Simulation summary

[evGW0@r2SCAN] epsilon-indium(II) selenide in P-6m2: computed minimum direct band gap = 1.464 eV; vs experiment: band gap 1.31 eV (4 K, near-band-edge photoluminescence peak)